Computed values

Within PBEsol, tetragonal Sn3Gd in No. 123 is found to have a cell length a of 4.646 Å, a lattice parameter c of 4.644 Å, a calculated density of 8.503 g cm⁻³ and a mean nearest-neighbour (NN) spacing of 3.285 Å.
CsCaMn4As4 in P4/mmm was studied in PBE, where its cell length a equals 3.994 Å and its lattice parameter c equals 13.87 Å.
Within PBE, a 2D form of molybdenum ditelluride (-1% in-plane uniaxial strain perpendicular to the shortest lattice vector) is found to have a cell length a of 3.502 Å, a unit-cell edge length b of 6.297 Å, a mean nearest-neighbour (NN) spacing of 2.756 Å, a vertical height h between the lowest and highest atoms of 4.172 Å, a shortest bond length from Mo to its first coordination sphere of 2.718 Å and a maximum distance from Mo to its first-shell neighbors of 2.866 Å.
As measured, PtGe (Pnma) has a = 5.719, b = 3.697, c = 6.084 Å (diffraction, on the paper's own axes). Within r²SCAN, MnP-type platinum monogermanide ((001) biaxial strain, ε = -0.8%) is found to have a cell length a of 5.730 Å, a unit-cell edge length b of 3.688 Å, a lattice parameter c of 6.170 Å, a calculated density of 13.64 g cm⁻³, a mean nearest-neighbour (NN) spacing of 2.481 Å and a shortest bond length from Ge to its first coordination sphere of 2.481 Å.
Li2CoMn3O8 in R-3m (+3% uniaxial strain along [11-20]) was studied in PBE, where its cell length a equals 5.738 Å, its lattice parameter c equals 14.05 Å, its calculated density equals 4.459 g cm⁻³, its mean nearest-neighbour (NN) spacing equals 1.929 Å, its shortest bond length from O to its first coordination sphere equals 1.918 Å and its maximum distance from O to its first-shell neighbors equals 1.978 Å.
Within PBE, HfTiBN in R3m (+1% biaxial strain in the (0001) plane) is found to have a cell length a of 3.222 Å, a lattice parameter c of 15.81 Å, a calculated density of 8.801 g cm⁻³, a mean nearest-neighbour (NN) spacing of 2.252 Å, a shortest bond length from Ti to its first coordination sphere of 2.242 Å and a maximum distance from Ti to its first-shell neighbors of 2.254 Å.
Mg2AuIn in Pmm2 was studied in PBE, where its cell length a equals 3.461 Å, its unit-cell edge length b equals 4.512 Å, its lattice parameter c equals 5.412 Å, its calculated density equals 7.081 g cm⁻³, its mean nearest-neighbour (NN) spacing equals 2.918 Å and its shortest bond length from In to its first coordination sphere equals 2.987 Å.
Within rev-vdW-DF2, orthorhombic Mo3WTe8 in No. 25 ((010) biaxial strain, ε = +1.6%) is found to have a cell length a of 3.591 Å, a unit-cell edge length b of 13.95 Å, a lattice parameter c of 6.222 Å, a calculated density of 7.948 g cm⁻³, a mean nearest-neighbour (NN) spacing of 2.743 Å and a shortest bond length from Te to its first coordination sphere of 2.742 Å.
rhombohedral InYN2 in No. 166 (under 3 GPa) was studied in PBEsol, where its cell length a equals 3.390 Å, its lattice parameter c equals 15.86 Å, its calculated density equals 7.314 g cm⁻³, its mean nearest-neighbour (NN) spacing equals 2.360 Å, its shortest bond length from Y to its first coordination sphere equals 2.365 Å and its maximum distance from Y to its first-shell neighbors equals 2.365 Å.
Within PBE+U, orthorhombic PbMnLa3O8 in No. 63 is found to have a cell length a of 5.883 Å, a unit-cell edge length b of 18.16 Å and a lattice parameter c of 7.930 Å.
Within PBE+D3(BJ), trigonal MoSnS2Se2 in No. 156 ((0001) biaxial strain, ε = +0.8%) is found to have a cell length a of 3.459 Å, a lattice parameter c of 12.09 Å, a calculated density of 5.790 g cm⁻³, a mean nearest-neighbour (NN) spacing of 2.559 Å, a shortest bond length from S to its first coordination sphere of 2.469 Å and a maximum distance from S to its first-shell neighbors of 2.575 Å.
monoclinic Bi2Sb2SeTe5 in No. 8 was studied in PBE+D3(BJ), where its cell length a equals 20.02 Å, its unit-cell edge length b equals 4.283 Å, its lattice parameter c equals 7.437 Å, its calculated density equals 7.232 g cm⁻³, its mean nearest-neighbour (NN) spacing equals 2.989 Å and its ∠(a, c) of the conventional cell equals 96.89 °.
Within PBE+U, RbPdNiF5 in Imma is found to have a cell length a of 6.331 Å, a unit-cell edge length b of 7.502 Å and a lattice parameter c of 10.69 Å.
NbWMoS6 in Cm (+1.5% biaxial strain in the (010) plane) was studied in r2SCAN+D3(BJ), where its cell length a equals 12.37 Å, its unit-cell edge length b equals 3.219 Å, its lattice parameter c equals 9.738 Å, its calculated density equals 5.582 g cm⁻³, its mean nearest-neighbour (NN) spacing equals 2.416 Å and its shortest bond length from Mo to its first coordination sphere equals 2.412 Å.
tetragonal ZnSnO2 in No. 99 was studied in PBE+D3(BJ), where its cell length a equals 3.872 Å, its lattice parameter c equals 4.452 Å, its calculated density equals 5.374 g cm⁻³ and its mean nearest-neighbour (NN) spacing equals 2.069 Å.
Within PBEsol, LaNbSe4 in P-4m2 (at 1.5 GPa) is found to have a cell length a of 4.572 Å, a lattice parameter c of 7.026 Å, a calculated density of 6.193 g cm⁻³, a mean nearest-neighbour (NN) spacing of 2.738 Å, a shortest bond length from Se to its first coordination sphere of 2.600 Å and a maximum distance from Se to its first-shell neighbors of 3.276 Å.